Simulation summary

BLYP run on Ge3NiPd5 [Amm2, orthorhombic], -2.4% biaxial strain in the (001) plane finished: density of states N(E) averaged over approximately EF ± 0.2 eV = 0.234 states/eV per atom
PBE run on CoPtSi2 [P4/mmm, tetragonal] finished: density of states N(E) averaged over approximately EF ± 0.2 eV = 0.664 states/eV per atom, avg. Fermi velocity vF = 4.538 10⁵ m/s
LAK run on SbSe5Ta [I4mm, tetragonal] finished: density of states N(E) averaged over approximately EF ± 0.2 eV = 0.441 states/eV per atom
r²SCAN run on 211 MAX phase AlCNb2 finished: density of states N(E) averaged over approximately EF ± 0.2 eV = 0.373 states/eV per atom
PBEsol run on Au3CuSn4 [C2/m, monoclinic], +2% biaxial strain in the (001) plane, other dimensions held finished: density of states N(E) averaged over approximately EF ± 0.2 eV = 0.344 states/eV per atom, strain energy Es = 9.574 meV per atom, average of the two in-plane principal stresses (tension taken as positive) = 3.575 GPa
PBE+D3(BJ)-ATM run on CSi [I-4m2, tetragonal], +2% biaxial strain in the (001) plane, other dimensions held finished: density of states N(E) averaged over approximately EF ± 0.2 eV = 0.241 states/eV per atom, average of the two in-plane principal stresses (tension taken as positive) = 6.514 GPa
optB88-vdW run on IMoP [P-6m2, hexagonal] finished: density of states N(E) averaged over approximately EF ± 0.2 eV = 0.832 states/eV per atom
LDA run on L12 GaPt3 [Pm-3m, cubic] finished: density of states N(E) averaged over approximately EF ± 0.2 eV = 0.618 states/eV per atom, avg. Fermi velocity vF = 3.552 10⁵ m/s
optB86b-vdW run on PdPb2 [I4/mcm], +1% biaxial strain in the (001) plane, other dimensions held finished: density of states N(E) averaged over approximately EF ± 0.2 eV = 0.497 states/eV per atom, strain energy Es = 2.420 meV per atom, average of the two in-plane principal stresses (tension taken as positive) = 1.613 GPa
r²SCAN run on CNbW [P3m1, trigonal], +0.5% uniaxial strain along [11-20] finished: density of states N(E) averaged over approximately EF ± 0.2 eV = 0.344 states/eV per atom, avg. Fermi velocity vF = 6.632 10⁵ m/s
revPBE run on AlAuFeMn [F-43m, cubic], on the lattice of MnFeNiAl finished: density of states N(E) averaged over approximately EF ± 0.2 eV = 0.435 states/eV per atom, avg. Fermi velocity vF = 4.408 10⁵ m/s, spin polarisation of the electronic states near the Fermi level = 26.82 %, maximum site-projected spin moment = 2.871 μB
LDA run on CoNi3 [R-3m, rhombohedral] finished: density of states N(E) averaged over approximately EF ± 0.2 eV = 1.258 states/eV per atom, avg. Fermi velocity vF = 2.860 10⁵ m/s, spin polarisation of the electronic states near the Fermi level = -72.00 %, maximum site-projected spin moment = 1.610 μB; vs lab value: CoNi3 (alloy, Fm-3m): ordered moment = 1.9 μB (for Co, neutron diffuse scattering)